Computed values

trigonal Mg2HgZn5Se8 (P3m1) (+3% [11-20] uniaxial strain) was studied in r2SCAN, where its computed smallest direct gap equals 0.973 eV. orthorhombic ZrSi2C3 (Imm2) (-3% [010] uniaxial strain) was studied in AM05, where its average volume per atom equals 11.9 Å³/atom. orthorhombic SrGa2Se2Te2 (Cccm) (using the BaGa2Se2Te2 cell parameters) was studied in r2SCAN, where its computed bandgap equals 1.46 eV. Within r2SCAN+D3(BJ), monoclinic Al2S2Se (C2/m) is found to have a lattice constant a of 19.62 Å, a lattice parameter b of 3.568 Å, a cell length c of 6.029 Å, a ρ of 3.105 g/cm³, an average distance from each atom to its closest neighbor of 2.288 Å and a β angle of the conventional unit cell of 93.16 degrees. tetragonal Cu2HgPbTe4 (I-42m) was studied in PBEsol, where its near-Fermi-level density of states (DOS, window half-width ≈ 0.2 eV) equals 0.296 states/eV per atom. Within PET-OMAD-S (machine-learned potential), CuScCl4 (I-4) is found to have a bulk modulus B0 of 5 GPa. In experiments on TiAl3 (I4/mmm) at ambient pressure, the density is 3.3 g/cm³. In experiments on TiAl3 (metastable L1_2, AuCu3 type, Pm-3m) at ambient pressure, a = 3.967 Å (made by mechanical alloying). TiAl3 (Pm-3m) (at 12 GPa) was studied in r2SCAN, where its lattice constant a equals 3.842 Å, its ρ equals 3.771 g/cm³, its average distance from each atom to its closest neighbor equals 2.717 Å and its average of the 12 shortest interatomic distances from the Ti site equals 2.717 Å. trigonal La2In2Si3Ge (P3m1) was studied in MACE-MPA-0 (machine-learned potential), where its S-wave velocity of the polycrystalline material equals 2.103 km/s and its Debye temperature from elastic constants equals 242.9 K. Within HSE06, tetragonal RuCoNiAl3 (P4mm) (biaxially strained by +2% in the (110) plane, cell otherwise fixed) is found to have a min. optical phonon freq. at Γ (imag. as negative) of 123.9 1/cm. rhombohedral MnMo4 (R-3m) was studied in r2SCAN (remark: not the ground state), where its ρ equals 9.542 g/cm³, its average distance from each atom to its closest neighbor equals 2.658 Å, its lattice constant a equals 4.426 Å, its cell length c equals 13.50 Å and its average of the 8 shortest interatomic distances from the Mn site equals 2.736 Å. Within HSE06, MgAgSe2O6 (C2/m) is found to have an average volume per atom of 15.0 Å³/atom. Within DD-r2SCANH, Ca2STe (R-3m) is found to have a computed bandgap of 2.65 eV. Within r2SCAN, orthorhombic Mg2InSbN4 (Pmn21) is found to have an electron band mass of 0.17 m_0. Within N12, monoclinic MgMn5SSe5 (Cm) (using the Ca5MgSSe5 cell parameters) is found to have a magnetic moment per atom of 2.04 μ_B/atom. Within PBEsol, orthorhombic vanadium monoboride (Pnma) is found to have a min. optical phonon freq. at Γ (imag. as negative) of 274.9 1/cm. Within r2SCAN+D3(BJ), 1T-palladium diselenide (under 1 GPa pressure) is found to have a dilatation ΔV/V of -1.590 %. tetragonal Sr4CaS5 (I4/mmm) was studied in r2SCAN+D4, where its average electronic part of the relative permittivity equals 4.330, its n_avg (long-wavelength limit, mean over directions) equals 2.081 and its linear birefringence (e-ray index minus o-ray index) equals 0.001. Experiment gives GeO2 (rutile, P42/mnm) a band gap of 4.68 eV (10 K, optical absorption). Within HSE06, tetragonal germania (I41/amd) is found to have a computed bandgap of 4.44 eV. Within PBEsol+D4, trigonal SrSbBiO6 (P312) is found to have an average electronic part of the relative permittivity of 4.037, a n_avg (long-wavelength limit, mean over directions) of 2.009 and a linear birefringence (e-ray index minus o-ray index) of -0.285. monoclinic Cd3HgSn4S4 (Cm) was studied in PBEsol, where its lattice constant a equals 11.98 Å, its lattice parameter b equals 7.934 Å, its cell length c equals 7.227 Å, its ρ equals 6.531 g/cm³, its average distance from each atom to its closest neighbor equals 2.674 Å and its β angle of the conventional unit cell equals 122.4 degrees. Within HSE06, trigonal Ta2Nb4C3 (P-3m1) is found to have an average volume per atom of 13.8 Å³/atom. When unstrained GaNbO4 (C2) is measured, the volume is 12.59 Å³/atom (diffraction). Within PBEsol, tetragonal gallium niobate (I-4) (-1% [110] uniaxial strain) is found to have an average volume per atom of 24.9 Å³/atom. Within r2SCAN, LiIrBi2O6 (R3) is found to have a formation energy of -1.26 eV per atom. Within r2SCAN, rhombohedral Ga5N2As2Sb (R3m) (biaxially strained by +2% in the (0001) plane, cell otherwise fixed) is found to have a min. optical phonon freq. at Γ (imag. as negative) of 40.89 1/cm.